First-principles data

r2SCAN predicts that Sr2PtCu [P21/m] has a computed E_gap of 0.00 eV.
r2SCAN predicts that Sr3(BO3)2 [R-3c] has a magnetization M of 0.00 μ_B/atom.
r2SCAN gives Sm2Dy3Ga4 [P21/c] a ΔE_f of -0.69 eV per atom.
r2SCAN+rVV10 gives ordered TeBr0.5Cl0.5 [C2/m] a lattice contribution to the thermal conductivity at 300 K, maximized over direction (Boltzmann equation, r2SCAN functional) of 1.83 W m⁻¹ K⁻¹.
HSEsol gives Li7NbO6 [P1] a computed E_gap of 5.56 eV.
r2SCAN+rVV10 predicts that CuAlP2Se6 [R3] has a κ_ph,a (300 K, r2SCAN BTE) of 2.74 W m⁻¹ K⁻¹, a phonon thermal conductivity along b at 300 K from r²SCAN Boltzmann transport calculations of 2.74 W m⁻¹ K⁻¹, a lattice thermal conductivity κ_L in the c direction at 300 K from the phonon BTE with the r2SCAN functional of 0.69 W m⁻¹ K⁻¹, a MFP below which phonons contribute 50% of κ_lat at 300 K (r²SCAN, BTE) of 41.0 nm, a κ_L (avg., isotopically pure, 300 K, r2SCAN-BTE) of 2.08 W m⁻¹ K⁻¹ and a Γ_4ph/Γ_total of heat-carrying phonons at 300 K (r2SCAN, BTE) of 14.8 %.
r2SCAN predicts that the (112) surface of Mn6RhPt [P4/mmm] has a γ_surf of 1.67 J m⁻².
r2SCAN predicts that K2Zn3O4 [C2/c] has a bulk elastic modulus of 60 GPa.
r2SCAN predicts that the (110) surface of α-MnMoO4 [C2/m] has a VBM depth below vacuum of 5.36 eV.
r2SCAN+rVV10 gives Ga4GeSb2S [I-42m] a κ_ph,a (300 K, r2SCAN BTE) of 8.91 W m⁻¹ K⁻¹, a phonon thermal conductivity along b at 300 K from r²SCAN Boltzmann transport calculations of 8.91 W m⁻¹ K⁻¹, a lattice thermal conductivity κ_L in the c direction at 300 K from the phonon BTE with the r2SCAN functional of 8.05 W m⁻¹ K⁻¹, a MFP below which phonons contribute 50% of κ_lat at 300 K (r²SCAN, BTE) of 114.7 nm, a κ_L (avg., isotopically pure, 300 K, r2SCAN-BTE) of 8.73 W m⁻¹ K⁻¹ and a Γ_4ph/Γ_total of heat-carrying phonons at 300 K (r2SCAN, BTE) of 11.4 %.
r2SCAN+rVV10 predicts that YSb3S6 [P21/m] has a density of 4.40 g/cm^3, a decomposition energy (negative if stable) of 4 meV per atom and a crystal binding energy relative to isolated atoms of 3.96 eV per atom.
r2SCANh predicts that orthorhombic NdGaO3 has a static dielectric constant ε_0 of 19.7. In experiments on NdGaO3 (Pnma), the static permittivity is 24.
r2SCAN gives Sc2WO6 (110) [P42/mnm] a VBM depth below vacuum of 7.37 eV.
r2SCAN predicts that Sr2ErNbO6 [P21/c] (remark: 4f levels left out) has a computed E_gap of 3.84 eV.
r2SCAN, with independent particles gives LaAu9Zn3 [C2/m] a film k at 365 nm of 2.26 and a n (film, λ = 365 nm) of 1.82.
HSE06 gives Ca2Zn3SeS4 [I-4m2] a ΔE_f of -1.31 eV per atom.
r2SCAN with the gap of HSE06, with independent particles predicts that Cu8GeS6 [Pna21] has a highest principal refractive index n_max (1550 nm) of 2.95.
r2SCAN predicts that Ba2YCu2CoO7 [Pmmm] has a bulk elastic modulus of 117 GPa.
r2SCAN predicts that Li2LaTa2O7 [I4/mmm] has a shear modulus of 73 GPa and a Young's modulus of elasticity of 181 GPa.
r2SCAN gives zircon-type TbAsO4 (remark: 4f levels left out) a computed direct gap E_g^dir of 4.84 eV.
r2SCAN gives LaGaOSe2 [Pca21] a ΔE_f of -2.06 eV per atom.
r2SCAN+rVV10 predicts that MgTc [P4/nmm] has a magnetization M of 0.00 μ_B/atom.
HSE06 gives marcasite-type RuAs2 [Pnnm] a mean atomic volume of 16.5 Å^3/atom. Experimentally, it has a volume of 16.61 Å³/atom (diffraction).
G0W0 from r2SCAN predicts that Ni3GeH [Pm-3m] has a G0W0 electron lifetime at 2 eV of 5.8 fs, an electron λ_inel (2 eV, G₀W₀) of 5.1 nm, an electron λ_inel (5 eV, G₀W₀) of 2.3 nm, a G0W0 quasiparticle lifetime of holes 2 eV below the Fermi level of 3.7 fs and a hot-hole inelastic mean free path λ_h at 2 eV from one-shot GW of 0.5 nm.